NiSn (P63/mmc) was studied in r²SCAN+rVV10, where its calculated E$_g$ equals 0.00 eV.
Within r²SCAN+rVV10, SnSb$_2$Te$_4$ (R$\bar{3}$m, #166) (biaxially strained by -1.2% in the (0001) plane) is found to have an E(ε) − E(0) of 2.211 meV/atom and a ⟨σ$_∥$⟩ (tension positive) of -0.922 GPa.
Within SCAN+rVV10, InCsCl$_3$ (Fm$\bar{3}$m, #225) is found to have a calculated minimum direct band gap of 2.339 eV. As measured, InCsCl3 (charge-ordered distorted double perovskite, I4/m) has an optical gap of 3.0 eV (300 K, optical absorbance).
Within PBEsol, antifluorite Mg$_2$Si (remark: without LO-TO splitting) is found to have a maximum zone-center phonon frequency (no LO-TO splitting) of 282 cm-1. Measurements on it find a highest zone-centre phonon of 267 cm⁻¹ (at 300 K).
Within PBEsol, PbSnMg$_2$PAs$_3$ (P1, #1) (remark: doubtful: the gap is so narrow that the bands may be inverted) is found to have a hole eff. mass (directional harmonic avg.) of 0.088 m_0.
ZrIr2Zn (P4/mmm) (+1.5% biaxial strain in the (110) plane) was studied in HSE12s, where its density of electronic states g(E) within roughly 0.2 eV on either side of the Fermi level equals 0.178 states/eV per atom, its average Fermi velocity equals 5.526 10⁵ m/s, its E(ε) − E(0) equals 9.021 meV/atom and its ⟨σ$_∥$⟩ (tension positive) equals 5.974 GPa.
Within LDA, MgCuN (P42/mmc) is found to have an E$_{form}$ of -0.46 eV atom⁻¹.
kotulskite (PdTe) (P63/mmc) (-0.5% biaxial strain in the (0001) plane) was studied in TPSS, where its density of electronic states g(E) within roughly 0.2 eV on either side of the Fermi level equals 0.517 states/eV per atom, its average Fermi velocity equals 5.790 10⁵ m/s, its E(ε) − E(0) equals 0.584 meV/atom and its ⟨σ$_∥$⟩ (tension positive) equals -0.810 GPa.
Within PBEsol on HSE06 bands + SOC, Pt$_2$Ti$_2$GeSi (R3m, #160) (uniaxial strain ε = -1.5% along [0001]) is found to have a directionally averaged electron mobility at room temperature of 103.4 cm²/Vs, a μ$_e$ along the stress axis at room temperature of 102.1 cm²/Vs, an electron mobility μ$_e$ at room temperature averaged over directions normal to the stress axis of 104.1 cm²/Vs, an orientation-averaged mobility of holes at room temperature of 106.8 cm²/Vs, a hole mobility parallel to the applied stress at room temperature of 185.6 cm²/Vs and an average hole mobility perpendicular to the stress at room temperature of 67.45 cm²/Vs.
Within HSE06+D3(BJ), N (Immm, #71) (at 1.5 gigapascals) is found to have a calculated E$_g$ of 8.86 eV. In the lab, N2 (Pa-3) shows an optical gap of 8.5 eV (film, 6 K, VUV absorption).
SnHfS$_2$Se$_2$ (Cm, #8) (-4.5% uniaxial deformation along [001], cell otherwise fixed) was studied in r²SCAN+D3(BJ)-ATM, where its density of electronic states g(E) within roughly 0.2 eV on either side of the Fermi level equals 0.066 states/eV per atom, its E(ε) − E(0) equals 17.94 meV/atom and its stress along the uniaxial loading direction (positive for tension) equals -5.352 GPa.
Within LDA, PtPdAs$_4$ (P2$_1$/c, #14) is found to have an atomic volume of 17.5 A^3/atom.